With PBEsol, we obtain for Si3Ge5 (Pmm2, no. 25) (+1.5% biaxial strain in the (100) plane, other dimensions held) (remark: doubtful: the gap is so narrow that the bands may be crossed or inverted) a calculated band gap of 0.03 eV.

With PBEsol, we obtain for W2MoCrC4 (tungsten molybdenum chromium carbide) (Pmm2, no. 25) (Pmm2 order with 67% unlike pairs) a volume of 9.8 Å³/atom.

With rSCAN, we obtain for Ba3WSe6 (barium tungsten selenide) (Fm-3m, no. 225) (remark: doubtful) a density of states within about 0.2 eV of the Fermi level of 0.320 states/eV per atom.

With PBE, we obtain for PbSi7C4Ge4 (P3m1, no. 156) (remark: doubtful: it includes the strain energy of another functional's geometry) a formation energy of 0.46 eV/atom.

With r²SCAN, we obtain for Ga4N2PAs (P3m1, no. 156) (+1.5% uniaxial strain along [0001]) a density of states within about 0.2 eV of the Fermi level of 0.069 states/eV per atom.

With SevenNet-0 (machine-learned potential), we obtain for PbZn2SeTe2 (Cm) a bulk modulus of 27 GPa.

Calculations on Te2Ta2Se9 (Fdd2, no. 43) with PBE0 yield a calculated band gap of 1.54 eV.

With MACE-MPA-0 (machine-learned potential), we obtain for intermetallic Fe3Co2Ni2 (Cm, no. 8) (+4.5% biaxial strain in the (010) plane, other dimensions held) an energy relative to the unstrained cell of 55.10 meV/atom and a mean in-plane stress, positive in tension of 15.22 GPa.

Calculations on SrAl2 (Fd-3m) (on the lattice of BaAl2) with r²SCAN yield a bulk modulus of 35 GPa.

With MS2, we obtain for zinc-blende GaN (F-43m) (at 3 GPa) a mean electron effective mass of 0.14 m_e. In experiments on GaN (zincblende, F-43m) at ambient pressure, the electron mass is 0.15 m_e (band edge).

With PBEsol+U, we obtain for Mg3Zn2CdS3Se3 (P31m, no. 157) (-1.2% uniaxial strain along [0001]) a hole mass (harmonic mean over directions) of 0.369 m_e.

Calculations on intermetallic TiCo (Pm-3m, no. 221) (+1.5% biaxial strain in the (001) plane, other dimensions held) with PBEsol yield a mean distance to the nearest neighbour of 2.569 Å, a shortest distance from Co to its first shell of neighbours of 2.569 Å and a longest distance from Co to its first shell of neighbours of 2.569 Å.

With rSCAN, we obtain for intermetallic La2Bi (I4/mmm, no. 139) a density of states within about 0.2 eV of the Fermi level of 1.235 states/eV per atom.

Calculations on Na4CuPdF8 (sodium copper palladium fluoride) (P-1, no. 2) (+2.4% biaxial strain in the (001) plane) with PBEsol yield a net magnetic moment of 0.07 μB/atom.

With r²SCAN, we obtain for a two-dimensional crystal of InGe2SbS5 (+1.2% biaxial strain in its plane) a hole mass (harmonic mean over directions) of 0.777 m_e, an energy relative to the unstrained cell of 2.500 meV/atom and a mean in-plane stress, positive in tension of 2.303 N/m.

With PBE, we obtain for O3-type NaCrS2 a largest spin moment on one atom of 2.806 μB. Measurements on NaCrS2 (R-3m) find an ordered moment of 3 μB (O3-type layered, rhombohedral, for Cr, quoted experimental value).